{"formula": "hcp rhenium", "case": "neutral monovacancy, 36-atom cell, from the pure elements", "xc": "EAM (force field)", "formation energy [eV]": 3.5}
{"formula": "GeSi2", "sg": "Cm", "xc": "DFT (PBE)", "lattice constant a [Å]": 10.92, "lattice constant b [Å]": 3.929, "lattice constant c [Å]": 13.01}
{"formula": "InGa3Se2S2", "sg": "P3m1, no. 156", "case": "chlorine dopant on a selenium site (site 2 of 2), 1 in 8", "xc": "DFT-LDA", "remark": "doubtful", "net spin moment of the cell [μB]": 0.352, "largest spin moment on one atom [μB]": 0.020}
{"formula": "o-hafnium oxide (100)", "sg": "Pca2_1, no. 29", "case": "10.4 Å film", "xc": "DFT (PBE)", "ionization potential [eV]": 6.9}
{"formula": "Li2NbBiO6", "sg": "R3, no. 146", "case": "zirconium dopant on a bismuth site, 1 in 4", "xc": "DFT-LDA", "largest spin moment on one atom [μB]": 0.107}
{"formula": "corundum-type Ti2O3", "sg": "R-3c", "xc": "DFT (PBE)", "volume [Å³ per atom]": 11, "experiment": "volume = 10.53 Å³/atom (diffraction)"}
{"formula": "In6P4SbAs", "sg": "C2, no. 5", "xc": "DFT (PBE)", "density [g/cm³]": 4.904, "mean distance to the nearest neighbour [Å]": 2.618, "lattice constant a [Å]": 6.115, "lattice constant b [Å]": 18.29, "lattice constant c [Å]": 6.114, "β of the conventional cell [°]": 90.01}
{"formula": "wurtzite InN", "sg": "P63mc", "case": "(11-20) surface, 9.0 Å film", "xc": "AM05", "ionization potential [eV]": 5.3}
{"formula": "CuBiOTe", "sg": "P4/nmm, no. 129", "xc": "DFT (r2SCAN)", "remark": "doubtful: the gap is so narrow that the bands may be crossed or inverted", "calculated band gap [eV]": 0.1, "experiment": "band gap = 0.4 eV (approximate value)"}
{"formula": "rhombohedral CrCl3", "sg": "R-3", "case": "sheet, 1 layer", "xc": "optB88-vdW", "ionization potential [eV]": 6.8}
{"formula": "CaC2", "sg": "I4/mmm", "case": "(001) surface, 15.8 Å film", "xc": "DFT-LDA", "remark": "doubtful: it includes the strain energy of another functional's geometry", "surface energy [J/m²]": 0.9}
{"formula": "SnGeSSe", "sg": "R3m", "case": "neutral Sn vacancy, 28-atom cell, from the pure elements", "xc": "DFT (r2SCAN)", "formation energy [eV]": 0.6}
{"formula": "yttrium nickel borocarbide", "sg": "I4/mmm, no. 139", "xc": "PW91", "density of states within about 0.4 eV of the Fermi level [states/eV per atom]": 0.412}
{"formula": "NiAs-type magnesium telluride (10-10)", "sg": "P6_3/mmc, no. 194", "case": "7.3 Å film", "xc": "DFT-LDA", "surface energy [J/m²]": 0.5}
{"formula": "HfNb3Ti2C6 (100)", "sg": "C2/m, no. 12", "case": "13.3 Å film", "xc": "DFT (PBEsol)", "work function [eV]": 3.9}
{"formula": "ordered Hf0.5Zr0.5Cl4", "sg": "P2, no. 3", "xc": "optB88-vdW", "shear modulus (Hill average) [GPa]": 9.10, "Young's modulus (Hill average) [GPa]": 23.09, "highest zone-centre vibration of the computed cell [cm⁻¹]": 398.6, "energy of mixing from HfCl4 and ZrCl4 in the P2/c structure [meV/atom]": -1.994, "Poisson's ratio (Hill average)": 0.268}